formula	space group	system	functional	remark	result	expt.
Cd1 O4 Sn3	P4mm, tetragonal	-	PBE+D3(BJ)	-	energy of formation -1.22 eV per atom	-
Hf1 O6 Sr2 Ti1	Fm-3m, cubic	+2% biaxial strain in the (001) plane, other dimensions held	GGA-PBEsol	-	mean in-plane stress, positive in tension 7.878 GPa	-
Mo2 Nb2 Se5 Te3	Pm, monoclinic	+1.6% uniaxial strain along [001], other dimensions held	r2SCAN+rVV10	-	calculated band gap 0.00 eV	-
Mo1 Se4 Sn1	-	two-dimensional crystal	GGA-PBEsol	-	work function 5.38 eV	-
Al1 Co1 Ir1 Ta1	P4mm, tetragonal	-	PET-OMat-S (machine-learned potential)	without LO-TO splitting	top optical phonon 344 cm⁻¹	-
Cd2Mn2SeTe3	P3m1	-	SevenNet-l3i5 (machine-learned potential)	-	bulk modulus 48 GPa	-
Ca1 Cr2 Ge2 O8	P-3c1, trigonal	-	r²SCAN	-	largest spin moment on one atom 2.780 μB	-
rhombohedral Bi2Se3	R-3m	-	LDA	without LO-TO splitting	top optical phonon 180 cm⁻¹	highest zone-centre phonon = 177.7 cm⁻¹ (4 K, Raman scattering)
Si1 Ti1	Fm-3m, cubic	-	GGA-PBE	-	volume 16.5 Å³ per atom	-
B1 Ga1 In1 N3	Amm2, orthorhombic	-	GGA-PBEsol	doubtful: it includes the strain energy of another functional's geometry	energy of formation 0.02 eV per atom	-
Ca3TiCAs2	P-6m2	-	GGA-PBEsol	-	energy of formation -0.39 eV per atom	-
HfZr4O10	I4/m	+0.5% biaxial strain in the (100) plane	GGA-PBE	-	calculated smallest direct gap 3.611 eV	-
Ba1 Ca1 Nb2 O6	Fm-3m, cubic	-	r²SCAN	-	volume 13.3 Å³ per atom	-
Ge1 Si9	Cm, monoclinic	+2% uniaxial strain along [010], other dimensions held	GGA-PBEsol	-	hole mass (harmonic mean over directions) 0.205 m_e; energy relative to the unstrained cell 4.517 meV/atom; uniaxial stress, positive in tension 3.495 GPa	-
rutile TiO2	P42/mnm, tetragonal	+3.6% biaxial strain in the (001) plane	SevenNet-0 (machine-learned potential)	-	energy relative to the unstrained cell 24.27 meV/atom; mean in-plane stress, positive in tension 9.374 GPa	-
MoIrSiGe	Pmm2	at 9 GPa	r²SCAN	-	longest distance from Si to its first shell of neighbours 3.044 Å; change in volume -3.462 %	-